C14H16Cl2N2O6 (space group P-1), under biaxial strain of +2.4% in the (100) plane, other dimensions fixed | DD-r²SCANH | theoretical band gap 4.25 eV
6H-zinc sulphide (space group P63mc), +3% strain applied along the [11-20] axis | LDA | theoretical band gap 1.73 eV [experiment: unstrained ZnS (6H, P63mc): band gap 3.84 eV]
Al2InP3 (space group C2/m), pressure: 1 GPa | TM | theoretical band gap 0.57 eV
CdB2O4 (space group Cccm) | SCAN | theoretical band gap 3.60 eV
O8Si3Sn (space group Cmmm) | GW (G0W0@r²SCAN) | theoretical band gap 6.18 eV
potassium hexafluoroaluminate (K3AlF6) (space group I4/mmm) | r²SCAN0 | theoretical band gap 8.86 eV
Al4As4SZn (space group R3m), biaxially strained by -1.2% in the (0001) plane | GW (G0W0@r²SCAN) | theoretical band gap 2.12 eV
NbRu (space group P4/nmm) | HSE06 | theoretical band gap 0.00 eV
Ga5InP2Sb4 (space group P3m1), at the lattice parameters of InGa5P2As4 | HSE06 | theoretical band gap 0.00 eV
AlCa4Ni4 (space group C2/m) | PBEsol+DMFT | theoretical band gap 0.00 eV
Ga5B3N7As (space group P3m1) | HISS | theoretical band gap 0.00 eV
graphite (carbon) (space group P63/mmc) | SCC-DFTB+LJ (tight binding) | theoretical band gap 0.00 eV [experiment: band gap 0.0 eV (graphite, 0 K)]
paramelaconite (Cu4O3), +1.5% strain along [100], no Poisson relaxation | HSE06 (remark: doubtful) | theoretical band gap 1.78 eV [experiment: Cu4O3 (I41/amd): band gap 1.34 eV (film, UV-visible transmission)]
Hf2La2O9Si (space group C2/m) | evGW@r²SCAN | theoretical band gap 7.56 eV
MgO10 (space group P4/mmm) | vdW-DF-C09 | theoretical band gap 0.00 eV
AgIn5S7Se (space group R3m) | vdW-DF-cx | theoretical band gap 0.00 eV
AgPS2 (space group P4mm) | r²SCAN | theoretical band gap 0.00 eV
lithium hexafluoromolybdate(IV) (Li2MoF6) (space group P312), biaxially strained by -0.5% in the (0001) plane | PBEsol | theoretical band gap 0.00 eV
1T-niobium diselenide (space group P-3m1), -1.2% strain applied along the [1-100] axis | HSE06+D3(BJ) | theoretical band gap 0.00 eV [experiment: unstrained NbSe2 (trigonal prismatic polymorph): band gap 0 eV (a metal, no gap)]
AlCa2NbO6 (space group Fm-3m) | HSE06 | theoretical band gap 4.61 eV
C4H12I4N2 (space group P-1), pressure: 4 GPa | PBEsol | theoretical band gap 1.60 eV
AlGaSSe2 (space group Pmm2) | r²SCAN | theoretical band gap 2.57 eV
Li2O6SiW (space group R3) | PBEsol0 | theoretical band gap 5.26 eV
CaSiBr6 (space group R-3) | M08-SO | theoretical band gap 5.58 eV
cobalt phosphorus trisulfide (CoPS3) (space group C2/m) | HSE06 | theoretical band gap 0.00 eV
CoFeGa (space group I4mm) | PBEsol | theoretical band gap 0.00 eV
LiRhSbYb (space group F-43m) | HSE06 (remark: 4f levels left out) | theoretical band gap 0.00 eV
BiInO8Sb2 (space group I-4) | GAM | theoretical band gap 2.01 eV
indium disilicate (In2Si2O7) (space group Fd-3m), pressure: 15 GPa | vdW-DF | theoretical band gap 2.56 eV
tantala (Ta2O5) (space group C2/m), -1.2% strain applied along the [100] axis | HSE06 | theoretical band gap 4.58 eV [experiment: unstrained Ta2O5 (phase not stated): band gap 3.9 eV]
Cr6O (space group P-31m) | PBEsol | theoretical band gap 0.00 eV
sinoite (disilicon dinitride oxide) | RS-DDH | theoretical band gap 7.67 eV